DFT results

Ag2InSn (space group Cmmm, #65), biaxially strained by +2% in the (010) plane
functional: DFT-r2SCAN
maximum distance from Sn to its first-shell neighbors: 3.218 Å
out-of-plane strain ε_⊥ for the (010) orientation: -1.913 %

Rb2Na2PBr (space group P4mm, #99)
functional: DFT (LDA)
Hill-averaged shear modulus G_H: 8.83 GPa
E_VRH: 23.22 GPa
elastic constant C11: 42.23 GPa
elastic constant C12: 3.60 GPa
elastic constant C13: 16.63 GPa
elastic constant C33: 30.04 GPa

scandium aluminate (space group R3c, #161)
functional: DFT (LDA)
cell volume per atom: 9 Å³/atom
expt.: ScAlO3 (Pnma): volume = 9.30 Å³/atom (293 K, diffraction)

alpha-Sn (space group Fd-3m)
functional: DFT-r2SCAN
cell volume per atom: 35 Å³/atom
expt.: volume = 34.19 Å³/atom (diffraction)

SnZr3S2Se6 (space group Pm, #6)
functional: GFN1-xTB (tight binding)
remark: doubtful: it relaxed to a cell whose proportions differ from the given one's by over 8%; without LO-TO splitting
highest Γ-point phonon frequency: 346 cm-1

Ag2PdP2O7 (space group C2/c, #15), under biaxial strain of +2% in the (010) plane, other dimensions fixed
functional: DFT-PBE
average nearest-neighbor distance: 1.714 Å
minimum first-shell distance around O: 1.516 Å
maximum distance from O to its first-shell neighbors: 1.628 Å

aluminum (space group Ia-3, #206), at 2.5 GPa
functional: MACE-MPA-0 (machine-learned potential)
cell volume per atom: 22 Å³/atom
expt.: Al (Fm-3m) at ambient pressure: volume = 16.41 Å³/atom (diffraction)

Cu2CdHfO4 (space group P-3m1, #164)
functional: vdW-DF
magnetization M: 0.0 μ_B/atom

RhNi2Cu2 (space group I4/mmm, #139)
functional: DFT-PBE
electronic DOS in a window of about ±0.2 eV centered on the Fermi energy: 1.400 states/eV per atom
spin polarization near the Fermi level: -52.71 %
largest on-site spin moment: 0.516 μB

GaSb2PAs2 (space group I-4m2, #119)
functional: DFT-PBE
mass per unit volume: 4.798 g/cc
average nearest-neighbor distance: 2.623 Å
unit-cell parameter a: 4.039 Å
unit cell dimension c: 20.96 Å
mean distance between the antimony site and the 4 closest atoms: 2.767 Å

Ge2SSe, sheet
functional: DFT-PBEsol
VBM depth below vacuum: 4.4 eV

LaAl3C3 (space group P63/mmc, #194)
functional: DFT-PBEsol
electronic DOS in a window of about ±0.4 eV centered on the Fermi energy: 0.181 states/eV per atom
Hill-averaged shear modulus G_H: 118.6 GPa
E_VRH: 281.0 GPa
elastic constant C11: 292.6 GPa
elastic constant C12: 74.38 GPa
elastic constant C13: 70.76 GPa